- InAl3AsBi3 (R3m): r2SCAN meta-GGA (remark: doubtful; metallic, and in good metals electrons carry most of the heat; the lattice part leaves out scattering by electrons, so may be too high) directionally averaged lattice thermal conductivity κL at room temperature 4.410 W m⁻¹ K⁻¹, lattice thermal conductivity κ⊥ (normal to c) at room temperature 5.602 W m⁻¹ K⁻¹, lattice contribution to the c-axis thermal conductivity at room temperature 2.028 W m⁻¹ K⁻¹, average κL at room temperature (isotopically pure) 4.411 W m⁻¹ K⁻¹
- Mg2SiO4 (Fd-3m, #227): r2SCAN meta-GGA directionally averaged lattice thermal conductivity κL at room temperature 35.81 W m⁻¹ K⁻¹, average κL at room temperature (isotopically pure) 37.06 W m⁻¹ K⁻¹; vs experiment: Mg2SiO4 (forsterite, Pnma): thermal conductivity = 3.46 W/(m K) (ceramic)
- MgZnS2 (P3m1), at 8 GPa: PET-OMat-S (machine-learned potential) directionally averaged lattice thermal conductivity κL at room temperature 12.02 W m⁻¹ K⁻¹, lattice thermal conductivity κ⊥ (normal to c) at room temperature 12.86 W m⁻¹ K⁻¹, lattice contribution to the c-axis thermal conductivity at room temperature 10.33 W m⁻¹ K⁻¹, average κL at room temperature (isotopically pure) 12.55 W m⁻¹ K⁻¹
- GeSi2 (P-3m1, #164), -3% biaxial strain parallel to (0001): PET-OMat-S (machine-learned potential) directionally averaged lattice thermal conductivity κL at room temperature 67.61 W m⁻¹ K⁻¹, lattice thermal conductivity κ⊥ (normal to c) at room temperature 74.40 W m⁻¹ K⁻¹, lattice contribution to the c-axis thermal conductivity at room temperature 54.03 W m⁻¹ K⁻¹, average κL at room temperature (isotopically pure) 77.65 W m⁻¹ K⁻¹
- Ba2RhNbO6 (Fm-3m, #225): PET-MAD-S 1.6 (machine-learned potential) directionally averaged lattice thermal conductivity κL at room temperature 9.765 W m⁻¹ K⁻¹, average κL at room temperature (isotopically pure) 9.806 W m⁻¹ K⁻¹
- Ga2S2Te (I41md): PET-MAD-S 1.6 (machine-learned potential) directionally averaged lattice thermal conductivity κL at room temperature 5.031 W m⁻¹ K⁻¹, lattice thermal conductivity κ⊥ (normal to c) at room temperature 4.816 W m⁻¹ K⁻¹, lattice contribution to the c-axis thermal conductivity at room temperature 5.460 W m⁻¹ K⁻¹, average κL at room temperature (isotopically pure) 5.128 W m⁻¹ K⁻¹
- Hf2TiGeO8 (Cmm2): PET-OMat-S (machine-learned potential) directionally averaged lattice thermal conductivity κL at room temperature 5.185 W m⁻¹ K⁻¹, average κL at room temperature (isotopically pure) 5.199 W m⁻¹ K⁻¹
- Hf3N4 (C2/m): PET-MAD-S 1.6 (machine-learned potential) directionally averaged lattice thermal conductivity κL at room temperature 12.53 W m⁻¹ K⁻¹, average κL at room temperature (isotopically pure) 12.60 W m⁻¹ K⁻¹
- chalcopyrite CuInS2: PET-OMat-S+D3(BJ) (machine-learned potential) directionally averaged lattice thermal conductivity κL at room temperature 8.470 W m⁻¹ K⁻¹, lattice thermal conductivity κ⊥ (normal to c) at room temperature 8.258 W m⁻¹ K⁻¹, lattice contribution to the c-axis thermal conductivity at room temperature 8.893 W m⁻¹ K⁻¹, average κL at room temperature (isotopically pure) 8.511 W m⁻¹ K⁻¹; vs experiment: thermal conductivity = 0.037 W/(cm K) (chalcopyrite)
- HfTiGe2O8 (I-4, #82): PET-MAD-S 1.6 (machine-learned potential) directionally averaged lattice thermal conductivity κL at room temperature 5.420 W m⁻¹ K⁻¹, lattice thermal conductivity κ⊥ (normal to c) at room temperature 6.402 W m⁻¹ K⁻¹, lattice contribution to the c-axis thermal conductivity at room temperature 3.455 W m⁻¹ K⁻¹, average κL at room temperature (isotopically pure) 5.454 W m⁻¹ K⁻¹
- ordered Mg0.375Zn0.625S (P3m1, #156): PET-OMat-S (machine-learned potential) directionally averaged lattice thermal conductivity κL at room temperature 12.27 W m⁻¹ K⁻¹, lattice thermal conductivity κ⊥ (normal to c) at room temperature 14.24 W m⁻¹ K⁻¹, lattice contribution to the c-axis thermal conductivity at room temperature 8.322 W m⁻¹ K⁻¹, average κL at room temperature (isotopically pure) 12.70 W m⁻¹ K⁻¹
- SrMg2AsBi (P3m1, #156): PET-MAD-S 1.6 (machine-learned potential) directionally averaged lattice thermal conductivity κL at room temperature 2.954 W m⁻¹ K⁻¹, lattice thermal conductivity κ⊥ (normal to c) at room temperature 3.110 W m⁻¹ K⁻¹, lattice contribution to the c-axis thermal conductivity at room temperature 2.642 W m⁻¹ K⁻¹, average κL at room temperature (isotopically pure) 2.968 W m⁻¹ K⁻¹
- chalcopyrite MgSiP2 (I-42d), at 1.5 GPa: PET-OMAD-S (machine-learned potential) directionally averaged lattice thermal conductivity κL at room temperature 14.14 W m⁻¹ K⁻¹, lattice thermal conductivity κ⊥ (normal to c) at room temperature 14.71 W m⁻¹ K⁻¹, lattice contribution to the c-axis thermal conductivity at room temperature 12.98 W m⁻¹ K⁻¹, average κL at room temperature (isotopically pure) 14.39 W m⁻¹ K⁻¹
- chalcopyrite CuInSe2 (I-42d, #122), -1.6% [110] uniaxial strain: PET-MAD-S 1.6 (machine-learned potential) directionally averaged lattice thermal conductivity κL at room temperature 6.066 W m⁻¹ K⁻¹, lattice thermal conductivity κ⊥ (normal to c) at room temperature 5.927 W m⁻¹ K⁻¹, lattice contribution to the c-axis thermal conductivity at room temperature 6.344 W m⁻¹ K⁻¹, average κL at room temperature (isotopically pure) 6.101 W m⁻¹ K⁻¹; vs experiment: unstrained CuInSe2 (I-42d): thermal conductivity = 3.7 W/(m K) (298 K); unstrained CuInSe2 (chalcopyrite, I-42d): thermal conductivity = 0.086 W/(cm K), or 8.6 W/(m K)
- Be3ZnTe4 (P-43m, #215): PET-OMAD-S+D3(BJ) (machine-learned potential) directionally averaged lattice thermal conductivity κL at room temperature 31.58 W m⁻¹ K⁻¹, average κL at room temperature (isotopically pure) 36.08 W m⁻¹ K⁻¹
- ZnTe (F-43m, #216), at 4 GPa: r2SCAN meta-GGA (remark: doubtful) directionally averaged lattice thermal conductivity κL at room temperature 23.38 W m⁻¹ K⁻¹, average κL at room temperature (isotopically pure) 24.96 W m⁻¹ K⁻¹; vs experiment: ZnTe (F-43m) at ambient pressure: thermal conductivity = 18 W/(m K) (300 K)
- sinoite (Si2N2O): PET-OMAD-S (machine-learned potential) directionally averaged lattice thermal conductivity κL at room temperature 63.19 W m⁻¹ K⁻¹, average κL at room temperature (isotopically pure) 64.10 W m⁻¹ K⁻¹
- Hf2N2S (P-3m1, #164): PET-MAD-S 1.6 (machine-learned potential) directionally averaged lattice thermal conductivity κL at room temperature 11.60 W m⁻¹ K⁻¹, lattice thermal conductivity κ⊥ (normal to c) at room temperature 13.59 W m⁻¹ K⁻¹, lattice contribution to the c-axis thermal conductivity at room temperature 7.622 W m⁻¹ K⁻¹, average κL at room temperature (isotopically pure) 11.72 W m⁻¹ K⁻¹
- LiYTe2 (P-3m1): r2SCAN meta-GGA directionally averaged lattice thermal conductivity κL at room temperature 1.604 W m⁻¹ K⁻¹, lattice thermal conductivity κ⊥ (normal to c) at room temperature 1.941 W m⁻¹ K⁻¹, lattice contribution to the c-axis thermal conductivity at room temperature 0.930 W m⁻¹ K⁻¹, average κL at room temperature (isotopically pure) 1.614 W m⁻¹ K⁻¹
- β-cristobalite-type GeO2 (I-42d): PET-OMat-S (machine-learned potential) directionally averaged lattice thermal conductivity κL at room temperature 17.44 W m⁻¹ K⁻¹, lattice thermal conductivity κ⊥ (normal to c) at room temperature 19.06 W m⁻¹ K⁻¹, lattice contribution to the c-axis thermal conductivity at room temperature 14.19 W m⁻¹ K⁻¹, average κL at room temperature (isotopically pure) 17.87 W m⁻¹ K⁻¹; vs experiment: GeO2 (P42/mnm): thermal conductivity = 52.9 W/(m K) (film, 1100 nm, along c, 300 K, time-domain thermoreflectance)
- ordered Ga0.25Al0.75As (Amm2, #38): PET-MAD-S 1.6 (machine-learned potential) directionally averaged lattice thermal conductivity κL at room temperature 43.51 W m⁻¹ K⁻¹, average κL at room temperature (isotopically pure) 44.08 W m⁻¹ K⁻¹
- Ba3BPO3 (P63/mmc, #194): PET-MAD-S 1.6 (machine-learned potential) directionally averaged lattice thermal conductivity κL at room temperature 1.468 W m⁻¹ K⁻¹, lattice thermal conductivity κ⊥ (normal to c) at room temperature 1.549 W m⁻¹ K⁻¹, lattice contribution to the c-axis thermal conductivity at room temperature 1.308 W m⁻¹ K⁻¹, average κL at room temperature (isotopically pure) 1.487 W m⁻¹ K⁻¹
- Zr3GeO8 (I-42m, #121): PET-MAD-S 1.6 (machine-learned potential) directionally averaged lattice thermal conductivity κL at room temperature 4.605 W m⁻¹ K⁻¹, lattice thermal conductivity κ⊥ (normal to c) at room temperature 5.069 W m⁻¹ K⁻¹, lattice contribution to the c-axis thermal conductivity at room temperature 3.677 W m⁻¹ K⁻¹, average κL at room temperature (isotopically pure) 4.638 W m⁻¹ K⁻¹
- zincblende BeSe (F-43m, #216): r2SCAN meta-GGA directionally averaged lattice thermal conductivity κL at room temperature 102.5 W m⁻¹ K⁻¹, average κL at room temperature (isotopically pure) 247.5 W m⁻¹ K⁻¹
- MgCN2 (R-3m, #166): r2SCAN meta-GGA directionally averaged lattice thermal conductivity κL at room temperature 27.82 W m⁻¹ K⁻¹, lattice thermal conductivity κ⊥ (normal to c) at room temperature 26.35 W m⁻¹ K⁻¹, lattice contribution to the c-axis thermal conductivity at room temperature 30.75 W m⁻¹ K⁻¹, average κL at room temperature (isotopically pure) 28.91 W m⁻¹ K⁻¹
- ZnCN2 (R-3m, #166): r2SCAN meta-GGA directionally averaged lattice thermal conductivity κL at room temperature 5.256 W m⁻¹ K⁻¹, average κL at room temperature (isotopically pure) 5.290 W m⁻¹ K⁻¹
- MgZn2O3 (P-4m2): PET-OMAD-S (machine-learned potential) directionally averaged lattice thermal conductivity κL at room temperature 26.03 W m⁻¹ K⁻¹, lattice thermal conductivity κ⊥ (normal to c) at room temperature 29.82 W m⁻¹ K⁻¹, lattice contribution to the c-axis thermal conductivity at room temperature 18.45 W m⁻¹ K⁻¹, average κL at room temperature (isotopically pure) 27.86 W m⁻¹ K⁻¹
- Sc2InN3 (Immm, #71): PET-MAD-S 1.6 (machine-learned potential) directionally averaged lattice thermal conductivity κL at room temperature 15.18 W m⁻¹ K⁻¹, average κL at room temperature (isotopically pure) 15.20 W m⁻¹ K⁻¹
- CdSiP2 (I-42d, #122), at 1 GPa: PET-OMAD-S (machine-learned potential) directionally averaged lattice thermal conductivity κL at room temperature 10.43 W m⁻¹ K⁻¹, lattice thermal conductivity κ⊥ (normal to c) at room temperature 10.72 W m⁻¹ K⁻¹, lattice contribution to the c-axis thermal conductivity at room temperature 9.848 W m⁻¹ K⁻¹, average κL at room temperature (isotopically pure) 10.73 W m⁻¹ K⁻¹; vs experiment: CdSiP2 (I-42d) at ambient pressure: thermal conductivity = 13.6 W/(m K) (295 K)
- 3C-SiC (F-43m, #216): r2SCAN meta-GGA directionally averaged lattice thermal conductivity κL at room temperature 487.0 W m⁻¹ K⁻¹, average κL at room temperature (isotopically pure) 567.5 W m⁻¹ K⁻¹; vs experiment: thermal conductivity = 490 W/(m K) (β (3C), single crystal, 300 K)
- Cd4Te3Se (P-43m): PET-OMat-S (machine-learned potential) directionally averaged lattice thermal conductivity κL at room temperature 4.106 W m⁻¹ K⁻¹, average κL at room temperature (isotopically pure) 4.148 W m⁻¹ K⁻¹
- chalcopyrite AgAlSe2: DFT (PBEsol) (remark: doubtful: two programs disagree under PBEsol) directionally averaged lattice thermal conductivity κL at room temperature 0.996 W m⁻¹ K⁻¹, lattice thermal conductivity κ⊥ (normal to c) at room temperature 1.048 W m⁻¹ K⁻¹, average κL at room temperature (isotopically pure) 1.000 W m⁻¹ K⁻¹